At the r2SCAN meta-GGA level, Li2Ba2Pt13Ga2 (space group C2/m) (no spin) shows an energy of formation of -0.6 eV per atom.
According to r2SCAN+D4, P4OS3 (space group R3m) has a theoretical least direct gap of 2.64 eV.
At the r2SCAN meta-GGA level, ScV6Ge4Sb2 (space group P6/mmm) shows a largest atomic moment of 0.10 μB, a magnetisation of 0.04 T, a size of the spin polarisation at Fermi level of 25 % and a lead of parallel spins over the best other order of 0.0 meV per magnetic atom.
At the r2SCAN+rVV10 level, RaMg2Cl6 (space group P-31m) shows a net moment of 0.0 μB per atom.
At the r2SCAN meta-GGA level, Ag2BaPbSe4 (space group I222) shows a net moment of 0.0 μB per atom.
According to r2SCAN meta-GGA, KCu2F7 (space group Immm) has a density of 3.88 g/cm³, an energy above competing phases of 3 meV/atom and a cohesive energy of 3.46 eV/atom.
According to r2SCAN meta-GGA, GaThTaO6 (space group Cm) has a density of 7.97 g/cm³, an energy above competing phases of 47 meV/atom and a cohesive energy of 6.90 eV/atom.
At the r2SCAN meta-GGA level, Cs3Mn4Co4As7 (space group P4/mmm) shows a largest atomic moment of 3.85 μB, a magnetisation of 0.05 T, a size of the spin polarisation at Fermi level of 10 % and a lead of parallel spins over the best other order of -416 meV per magnetic atom.
According to HSE06 hybrid DFT, RbClF4 (space group I4/mcm) has a theoretical least direct gap of 5.62 eV.
According to r2SCAN meta-GGA, CaTeO4 (space group Pbcn) has a density of 4.63 g/cm³, an energy above competing phases of -49 meV/atom and a cohesive energy of 4.58 eV/atom.
At the DD-r2SCANH with spin-orbit coupling level, RbSrCl3 (space group P4/mmm) shows an excess of the least direct gap over the band gap by DD-r2SCANH of 0.01 eV.
According to r2SCAN meta-GGA, La2SeS2 (space group P-3m1) has a density of 4.95 g/cm³, an energy above competing phases of 18 meV/atom and a cohesive energy of 5.71 eV/atom.
At the r2SCAN meta-GGA level, MnFePd2Pt (space group I41/amd) shows a density of 11.94 g/cm³, a cohesive energy of 4.71 eV/atom and a states at Fermi level of 0.571 per eV per atom.
At the r2SCAN+U+rVV10 level, CaMnInO4 (space group Imma) shows a theoretical least direct gap of 1.20 eV.
At the r2SCAN+U level, NiF3 (space group P321) shows an energy of formation of -1.8 eV per atom.
According to r2SCAN+U, Ni5In2Si6O20 (space group P-1) (remark: the magnetic order is undecided) has a net moment of 0.1 μB per atom.
According to r2SCAN meta-GGA, LiLuS2 (space group C2) has a theoretical band gap of 2.3 eV.
As measured, ThC2 (C2/c) has a volume of 14.69 Å³/atom (diffraction). According to r2SCAN meta-GGA, alpha-ThC2 (space group C2/c) has a volume of 16 Å³ per atom.
According to r2SCAN+rVV10, CsSnF3 (space group P213) has a density of 3.99 g/cm³ and a cohesive energy of 4.04 eV/atom.
At the r2SCAN meta-GGA level, CrB3O6 (space group P63/mmc) (bands: r2scan) shows a width W of the frontier d bands of 2.13 eV, a strongest hopping in the frontier d bands of 0.511 eV and a spread of the frontier d orbitals' levels of 0.23 eV.
At the r2SCAN meta-GGA level, AcBeGa (space group P63/mmc) shows an energy of formation of -0.3 eV per atom.
At the r2SCAN meta-GGA level, Rb2Zn3SiP4 (space group C222) shows a net moment of 0.0 μB per atom.
At the r2SCAN meta-GGA level, Li3Ni2Ga3O8 (space group R-3m) shows a density of 5.57 g/cm³, an energy above competing phases of 21 meV/atom and a cohesive energy of 4.76 eV/atom.
At the HSE06+D3 level, MgPtO2(OH)2 (space group Pm) shows a theoretical least direct gap of 3.99 eV, a density of 7.20 g/cm³ and an energy above competing phases of -15 meV/atom.